Computed values

Formula, Symmetry, System, experimental value, Functional, Remark, Valence band maximum below the vacuum level [eV]
CsTlF2, C2/m, "(001) surface, 16.2 Å film", -, HSE06, -, 6.27
monoclinic Ge2SeSnTe2(010) surface, Cm, d_slab = 6.3 Å, -, LAK, -, 4.54
monoclinic ordered In0.625Ga0.375Te0.25Se0.75, Cm, "atomically thin sheet, 2-layer", -, LDA, doubtful, 5.61
rhombohedral ordered Hg0.5Zn0.5S(11-20) surface, R3m, d_slab = 7.9 Å, -, HSE06, -, 6.48
Tl2HSBr, P21/m, "(100) surface, 6.0 Å film", -, HSE06, -, 5.40
orthorhombic copper germanium selenide(100) surface, Cmc2_1, d_slab = 11.7 Å, -, PBEsol, -, 4.66
monoclinic ordered In0.25Al0.75As0.75Sb0.25(010) surface, Cm, d_slab = 10.4 Å, -, HISS, -, 5.82
tetragonal Br2HK(100) surface, I4/mcm, d_slab = 7.3 Å, -, LDA, -, 7.13
InGaTe2, -, "Zn substituting for In in a sheet, 1 in 9", -, r2SCAN, doubtful, 5.51
ullmannite-type BiIrTe(001) surface, -, d_slab = 16.3 Å, -, r2SCAN, -, 4.79
monoclinic ordered MoS0.5SeTe0.5, C2/m, "atomically thin sheet, layer number N = 1", -, MGGAC, doubtful, 5.35
Mg4CdTe5, R3m, "(11-20) surface, 9.1 Å film", -, HLE16, -, 7.00
rhombohedral BiO3Y(0001) surface, R-3, d_slab = 9.8 Å, -, r2SCAN, -, 6.41
SnS2, I-42d, "(110) surface, 10.1 Å film", "SnS2 (P-3m1): ionisation energy = 6.44 eV (single crystal, 300 K, slight surface contamination, possible band bending, XPS)", optB88-vdW, -, 6.74
tetragonal AsSr2(100) surface, I4/mmm, d_slab = 4.8 Å, -, HSEsol, -, 2.19
rhombohedral calcium tin oxide(10-11) surface, R-3, d_slab = 9.1 Å, "CaSnO3 (Pnma): ionisation energy = 8.305 eV (film, 12 nm, in situ UPS)", PBEsol, -, 5.09